DFT results

At the LC-ωPBE level, tetragonal Cu2GaBS4 (space group I-4) ([100] axis strained uniaxially by +4.5%) (remark: without LO-TO splitting) shows a highest Γ-point phonon frequency of 701 cm-1. According to PBEsol, MgNbRuNi (space group F-43m) has a D(E) averaged from about 0.2 eV below to about 0.2 eV above EF of 0.847 states/eV per atom, a ⟨vF⟩ of 3.147 10⁵ m/s, an unscreened plasma energy averaged over polarisation directions of 4.369 eV and a (ρλ)_avg over directions of 8.760 10⁻¹⁶ Ω m². According to HSE06, HfNbSn (space group I4mm) has an atomic volume of 20.2 A^3/atom. Experiment gives PbS (Fm-3m) at ambient pressure a volume of 26.15 Å³/atom (diffraction). At the r2SCAN level, PbS (space group P21/m) (at 3 GPa) shows an atomic volume of 27.3 A^3/atom. At the PBEsol level, BaNiRuGe2 (space group F222) shows a D(E) averaged from about 0.4 eV below to about 0.4 eV above EF of 0.400 states/eV per atom and a maximum phonon frequency at Γ (simulation cell) of 289.8 cm-1. At the PET-OMAD-S (machine-learned potential) level, rhombohedral KNa2Au3As2 (space group R-3m) shows a K0 of 33 GPa. According to BEEF-vdW, trigonal Y3IrAg2 (space group P-3m1) has a ΔHf of -0.52 eV/atom. Measurements on HfO2 (phase not stated) find an electronic permittivity of 4 (from refractive index squared) and a refractive index of 2.08 (at 480 nm). At the r2SCAN level, orthorhombic-I HfO2 (space group Pbca) shows a softest optical mode frequency at q = 0 (negative if unstable) of 82.90 cm-1, an average electronic part of the relative permittivity of 4.733 and a directionally averaged long-wavelength refractive index of 2.176. At the r2SCAN level, orthorhombic CrNbC2 (space group Pmm2) shows an atomic volume of 9.9 A^3/atom. According to HSE06, rhombohedral ScGa2Al2N5 (space group R3m) (-1% isotropic strain within the (0001) plane) has a calculated Eg^dir of 3.865 eV, a ΔE vs. the undeformed cell of 3.148 meV/atom and a mean biaxial stress (tension positive) of -4.433 GPa. According to revTPSS, orthorhombic NbCr3 (space group Immm) has a calculated Eg of 0.00 eV. At the r2SCAN+rVV10 level, tetragonal PtIrAl2 (space group I-4m2) shows a ΔHf of -0.78 eV/atom. At the LAK level, orthorhombic La2PtCu (space group Amm2) (-2.4% isotropic strain within the (100) plane) shows a D(E) averaged from about 0.2 eV below to about 0.2 eV above EF of 0.854 states/eV per atom and a ⟨vF⟩ of 4.074 10⁵ m/s. At the PBEsol+DMFT level, rhombohedral Nb2AsP (space group R3m) shows a largest long-lived d-shell local moment in the paramagnetic state of 0.159 μB, a largest instantaneous d-electron local moment of 1.742 μB and a quasiparticle mass enhancement factor m*/mb of 1.114. In experiments on unstrained KTaO3 (Pm-3m), the smallest direct gap is 4.15 eV (295 K, spectroscopic ellipsometry). At the r2SCAN0 level, cubic KTaO3 (applied [110]–[001] shear of +3.6%) shows a calculated Eg^dir of 5.098 eV. According to PET-MAD-S 1.6 (machine-learned potential), tetragonal CuHg2AlTe4 (space group I-4) has a softest optical mode frequency at q = 0 (negative if unstable) of 33.06 cm-1, an average lattice thermal conductivity at 300 K of 1.489 W/mK, a 300 K lattice thermal conductivity (LTC) transverse to the c axis of 1.472 W/mK, a lattice thermal conductivity κL along c at 300 K of 1.522 W/mK and a mean κ_lat of the monoisotopic crystal at T = 300 K of 1.494 W/mK.